Simulation summary

cubic Sc₃Sn intermetallic (Pm3̄m)
functional: hybrid DFT (HSE06)
computed band gap: 0.00 eV

Magnéli phase Ti₉O₁₇, +2% biaxial strain parallel to (010), zero out-of-plane strain
functional: WC
computed band gap: 0.00 eV

cubic barium chromium niobium oxide (Ba₂CrNbO₆) (Fm3̄m), uniaxial strain ε = +1.6% along [111]
functional: hybrid DFT (HSE06)
remark: not the ground state
computed band gap: 3.28 eV

tetragonal Mn₂GeAl (P4/mmm)
functional: DFT-LDA
computed band gap: 0.00 eV

Ir3Mg4 (R-3m), on the lattice of Ir3In4
functional: DFT (PBEsol)
computed band gap: 0.00 eV

Sn3GeTe4 (Fmmm)
functional: TPSSh
computed band gap: 0.20 eV

tetragonal LiAgBa₂Te₂F₂ (P4̄m2), using the LiAgPb₂Te₂F₂ cell parameters
functional: DD-r2SCANH
computed band gap: 3.37 eV

trigonal TiMo₃Se₂Te₆ (P3m1), under biaxial strain of -0.5% in the (0001) plane
functional: mBEEF
computed band gap: 0.00 eV

ZnCd4Se5 (I-4)
functional: DFT-LDA
computed band gap: 0.67 eV

monoclinic CoTeI (P2₁/m)
functional: rev-vdW-DF2
computed band gap: 0.16 eV

rhombohedral copper selenide (Cu₆Se) (R3̄m), using the Pd₆Se cell parameters
functional: DFT (r2SCAN)
computed band gap: 0.00 eV

wolframite-type ScTaO4 (P2/c), -2.4% uniaxial strain along [010]
functional: evGW0@r2SCAN
computed band gap: 6.38 eV

MnP-type nickel monosilicide (Pnma)
functional: hybrid DFT (HSE06)
computed band gap: 0.00 eV
measured: band gap = 0 eV (metallic, no gap)

tetragonal WCo₂Zn intermetallic (P4/mmm)
functional: HSE12
computed band gap: 0.00 eV

RbBi2NbSe6 (C2/m)
functional: hybrid DFT (HSE06)
computed band gap: 0.65 eV

monoclinic niobium molybdenum selenide (NbMoSe₅) (P2₁/m)
functional: DFT-LDA
computed band gap: 0.00 eV

monoclinic HfSnSe₂Te₂ (Pm), -3% biaxial strain parallel to (001), zero out-of-plane strain
functional: DFT-LDA
computed band gap: 0.00 eV

rhombohedral P₁₃C₂ (R3̄m)
functional: HISS
computed band gap: 0.00 eV

K2NiF4-type dicalcium germanate (I4/mmm), under biaxial strain of +0.75% in the (100) plane
functional: DFT (r2SCAN)
computed band gap: 3.81 eV

V2AlN (P63/mmc)
functional: hybrid DFT (HSE06)
computed band gap: 0.00 eV

γ-TaNO, under biaxial strain of -1.6% in the (100) plane
functional: hybrid DFT (HSE06)
computed band gap: 3.46 eV
measured: unstrained TaNO (C2/m): band gap = 2.03 eV (powder, optical)

trigonal strontium iron selenide (SrFe₂Se₆) (P3̄1m)
functional: PBEsol+DMFT
computed band gap: 0.00 eV

monoclinic cesium rubidium thallium iodide (Cs₂RbTl₃I₆) (C2/m), under biaxial strain of -1.2% in the (001) plane
functional: PBE0
computed band gap: 4.58 eV

cubic cesium palladium hydride (Cs₂PdH₆) (Fm3̄m)
functional: hybrid DFT (HSE06)
computed band gap: 4.42 eV

tetragonal CoPt₁₂Rh₃ intermetallic (P4/mmm)
functional: SOGGA
computed band gap: 0.00 eV

monoclinic Na₅AgAs₂S₈ (Pm), uniaxial strain ε = -0.75% along [010]
functional: r2SCAN+D3(BJ)
computed band gap: 2.11 eV

tetragonal TiAl₈ intermetallic (I4/mmm)
functional: PBEsol+DMFT
computed band gap: 0.00 eV

K2CaHfSe4 (P2/m)
functional: hybrid DFT (HSE06)
computed band gap: 1.75 eV

trigonal zirconium platinum nickel germanide (Zr₃Pt₂NiGe₃) (P3m1), under biaxial strain of -0.5% in the (112̄0) plane
functional: DFT (PBEsol)
computed band gap: 0.86 eV

trigonal Ga₈Te₃Se₅ (P3m1), under biaxial strain of +4.5% in the (0001) plane
functional: DFT-LDA
computed band gap: 0.00 eV

monoclinic Cu₆V₂S₄TeSe₃ (Cm)
functional: r2SCAN0
computed band gap: 2.44 eV

Fe2CoPtNi2 (P4mm)
functional: hybrid DFT (HSE06)
computed band gap: 0.00 eV